DFT results

Calculations on GeSi2C3 (P6_3mc, no. 186) with LDA+SOC yield a calculated energy gap of 1.88 eV. Calculations on ordered W0.5Mo0.5O3 (P4/n, no. 85) (+0.5% isotropic strain within the (001) plane) with HSE06@PBE yield a calculated energy gap of 2.02 eV. With PBEsol, we obtain for Ni11PdFe2Mn2 (Amm2, no. 38) a calculated energy gap of 0.00 eV. With PBE, we obtain for Mo3P (I-42m) (+0.5% biaxial strain in the (001) plane) a calculated energy gap of 0.00 eV. In the lab, unstrained Mo3P (I-42m) shows a band gap of 0 eV (a metal, no gap). With PBE, we obtain for Ni2InSb (Pmn21) (+2% uniaxial strain along [100], other dimensions held) a calculated energy gap of 0.00 eV. With HSE06@PBE, we obtain for ordered Hf0.5Zr0.5O2 (P-4m2, no. 115) a calculated energy gap of 6.29 eV. Calculations on Al2Ga4P5Sb (Cm, no. 8) (+0.8% isotropic strain within the (010) plane) with HSE06@PBE yield a calculated energy gap of 1.18 eV. With r²SCAN+SOC, we obtain for SnTh2 (I4/mcm, no. 140) a calculated energy gap of 0.00 eV. With r²SCAN, we obtain for ordered ZnSn0.5Ge0.5O3 (R3, no. 146) (+3% isotropic strain within the (0001) plane) a calculated energy gap of 1.90 eV. With r²SCAN, we obtain for In2NP (P3m1, no. 156) (+1.5% shear, axes [1-100] and [0001]) a calculated energy gap of 0.00 eV. With HSE06@PBE, we obtain for GeSi2O6 (C222, no. 21) a calculated energy gap of 6.40 eV. Calculations on NaI (Fm-3m, no. 225) (+0.8% isotropic strain within the (110) plane) with GW (G0W0@LDA) yield a calculated energy gap of 5.61 eV. As measured, unstrained NaI (Fm-3m) has a band gap of 5.9 eV (300 K, Tl-activated scintillator). Calculations on zinc-blende Si0.5Ge0.5 (F-43m, no. 216) with HSEsol yield a calculated energy gap of 1.11 eV. Experiment gives Si0.5Ge0.5 (alloy, amorphous) an optical gap of 1.45 eV (film, hydrogenated a-Si,Ge:H, about 50 at.% Ge, glow discharge, Tauc plot). Calculations on Ni2PdFe3 (C2/m, no. 12) (-2% isotropic strain within the (001) plane) with PBEsol yield a calculated energy gap of 0.00 eV. With PBE, we obtain for ZnTlGaO4 (R3m) (-2% uniaxial strain along [11-20]) a calculated energy gap of 0.33 eV. Calculations on Nb2HfN3 (P2/m, no. 10) with r²SCAN yield a calculated energy gap of 0.00 eV. With r²SCAN, we obtain for hexagonal WC (+1.2% shear, axes [1-100] and [11-20]) a calculated energy gap of 0.00 eV. Measurements on unstrained WC (P-6m2) find a band gap of 0 eV (a metal, no gap). Calculations on W2MoTa (Pmmm, no. 47) with optB88-vdW yield a calculated energy gap of 0.00 eV. Calculations on ordered In0.5Ga0.5N (Cm, no. 8) (-1.5% axial strain in the [001] direction) with revPBE+D3(BJ) yield a calculated energy gap of 0.60 eV. Experimentally, In0.5Ga0.5N (alloy, wurtzite, P63mc) has a band gap of 1.75 eV (film, 295 K, optical absorption). With PBE, we obtain for AlIn6Sb7 (R3, no. 146) (at the lattice parameters of Ga6AlSb7) a calculated energy gap of 0.68 eV. With GW (G0W0@LDA), we obtain for cubic perovskite NbKO3 (+2% isotropic strain within the (001) plane) a calculated energy gap of 2.42 eV. With HSEsol, we obtain for V2CdO6 (Fm-3m, no. 225) a calculated energy gap of 0.88 eV. Calculations on MnN (Fm-3m, no. 225) with r²SCAN yield a calculated energy gap of 0.00 eV. Calculations on HfTi2CN2 (P3m1, no. 156) (-4.5% isotropic strain within the (11-20) plane) with PBEsol yield a calculated energy gap of 0.00 eV.